DFT results

formula  space group  case  functional  remark  result  lab value
ordered Cd0.5Zn0.5S0.5Se0.5  Pmm2, #25  biaxially strained by +2% in the (010) plane  HSE06@PBE  -  computed minimum direct energy gap 1.739 eV  Cd0.5Zn0.5S0.5Se0.5 (wurtzite, P63mc): band gap 2.43 eV (film, 300 K, optical transmission)
ordered Mg0.4Cd0.2Zn0.4O  R3m, #160  under uniaxial strain of -3% in the [0001] direction  mBJ  -  direction-averaged hole mass mh (harmonic mean) 1.324 m0  -
CoCdO2  P-4m2, #115  -  PBE  not the ground state  longitudinal wave speed cL in a polycrystal 4.699 km/s; polycrystalline shear wave velocity 1.549 km/s; Debye temperature ΘD from the average sound velocity 218.1 K  -
SnPbSeTe  P4/mmm, #123  biaxially strained by -1.5% in the (001) plane  LDA  -  average volume per atom 28.2 Å³ per atom  -
ordered In0.5Ga0.5N  R3m, #160  under uniaxial strain of -0.5% in the [0001] direction  HSE06@PBE  -  computed minimum direct energy gap 1.210 eV  In0.5Ga0.5N (alloy, wurtzite, P63mc): band gap 1.75 eV (film, 295 K, optical absorption)
Ti2Cu2MnF14  Cm, #8  -  PBE+U  -  average volume per atom 13.7 Å³ per atom  -
MoSeTe  P-6m2, #187  -  PBE+D3(BJ)  doubtful  average electron effective mass 0.47 m0  -
Zn7S6Se  Imm2, #44  -  MACE-MPA-0 (machine-learned potential)  without LO-TO splitting  highest-frequency Γ mode without LO–TO splitting 313 cm-1  -
ZnCu  R-3m, #166  -  PBE+D3  -  average volume per atom 12.4 Å³ per atom  ZnCu (Pm-3m): volume 12.77 Å³/atom (diffraction)
SnSiC2  P63mc  -1.5% uniaxial strain along [11-20]  SevenNet-l3i5 (machine-learned potential)  -  strain energy per atom 2.152 meV atom⁻¹; uniaxial stress σ (positive in tension) -3.485 GPa  -
SnCu3  P6_3/mmc, #194  -  PBEsol  -  electronic DOS in a window of about ±0.2 eV centered on the Fermi energy 0.257 states/eV per atom; shear modulus (VRH average) 46.85 GPa; Young's modulus (Voigt–Reuss–Hill average) 125.4 GPa; energy difference ΔE with respect to the Pmmn phase -5.14 meV atom⁻¹; Poisson's ratio (Voigt–Reuss–Hill average) 0.339; longitudinal wave speed cL in a polycrystal 4.549 km/s  SnCu3 (Pmmn): shear modulus 41.69 GPa (293 K, from Young's modulus and Poisson's ratio measured in compression); SnCu3 (phase not stated): Poisson's ratio 0.3 (296 K); SnCu3 (ε): Young's modulus 133 GPa
NiCoCu2F6  R-3, #148  -  PBE+U  -  largest on-site spin moment 2.770 μ_B  -
ZrHf2S6  C2/m, #12  biaxially strained by +0.5% in the (001) plane  PBE+D3(BJ)  doubtful  average electron effective mass 0.61 m0  -
PdCo3Fe4  P4/mmm, #123  P4/mmm-type order, 50% pairs of dissimilar atoms  LDA  -  electronic DOS in a window of about ±0.4 eV centered on the Fermi energy 1.625 states/eV per atom; electron spin polarization in an energy window around EF 20.03 %; largest on-site spin moment 1.660 μ_B; E − E(Im-3m ordering) -82.04 meV atom⁻¹  -
B2 ZnAu  Pm-3m, #221  -  LDA  -  elastic constant C44 60.50 GPa; Poisson's ratio (Voigt–Reuss–Hill average) 0.429  C44 54.52 GPa (single crystal, ultrasonic pulse echo)
W2GaCuO8  P2, #3  -  PBE  -  average volume per atom 11.1 Å³ per atom  -
spinel Co2CuSe4  -  -  HSE03  -  computed bandgap 0.00 eV  -
PtMoS4  P-6m2, #187  -  PBE+D3(BJ)  -  mass density 6.466 g/cm^3; average nearest-neighbor distance 2.419 angstrom; a-axis length 3.247 angstrom; unit cell dimension c 11.80 angstrom; average nearest-neighbor distance at the 6-coordinate Pt site 2.414 angstrom  -
PtIrCoRuSi8  Pmm2, #25  +2.4% (001) biaxial strain, out-of-plane dimension fixed  PET-OMat-S (machine-learned potential)  -  strain energy per atom 18.15 meV atom⁻¹; average in-plane stress (tensile positive) 7.619 GPa  -
Ru6WTa  P4/mmm, #123  -  PBEsol  -  E_form -0.10 eV atom⁻¹  -
Ti3CN2  Immm, #71  biaxially strained by +2.4% in the (010) plane  MACE-MPA-0 (machine-learned potential)  -  strain energy per atom 20.70 meV atom⁻¹; average in-plane stress (tensile positive) 13.38 GPa  -
SiPCl  P1  -  PBEsol+D3(BJ)  -  computed minimum direct energy gap 0.821 eV  -
L12 Pd3Au  Pm-3m  -  RPBE  doubtful  average band velocity magnitude at EF 2.493 10⁵ m/s  -
Al2YLaO6  R32, #155  under uniaxial strain of -0.8% in the [0001] direction  PBE  -  average volume per atom 10.7 Å³ per atom  -
CrCuO2  C2/m, #12  under uniaxial strain of +1.6% in the [001] direction  r2SCAN  -  average electron effective mass 0.84 m0  -
Pt3TeO6  R3  -  CHGNet 0.3.0 (machine-learned potential)  doubtful: it relaxed to a cell whose proportions differ from the given one's by over 8%  average volume per atom 14.7 Å³ per atom  -
Sn2Cd3Pt3  Pm, #6  under uniaxial strain of +2% in the [001] direction  PBEsol  -  electronic DOS in a window of about ±0.2 eV centered on the Fermi energy 0.335 states/eV per atom; strain energy per atom 0.231 meV atom⁻¹; uniaxial stress σ (positive in tension) 0.422 GPa  -
KAsF6  R-3  -  PBEsol  doubtful  direction-averaged hole mass mh (harmonic mean) 6.144 m0  -
Al3B5N8  Amm2  -  r2SCAN+rVV10  doubtful  direction-averaged hole mass mh (harmonic mean) 1.097 m0  -
AuAsP2O7  C2  -  r2SCAN+rVV10  -  computed bandgap 2.36 eV  -
CsAsCl4  Cmmm, #65  -  PBEsol  without LO-TO splitting  highest-frequency Γ mode without LO–TO splitting 273 cm-1  -
CuCs2F6  Fm-3m, #225  uniaxial ε_[111] = -3%, ε⊥ = 0  vdW-DF-cx  -  electronic DOS in a window of about ±0.2 eV centered on the Fermi energy 0.935 states/eV per atom; largest on-site spin moment 0.000 μ_B  -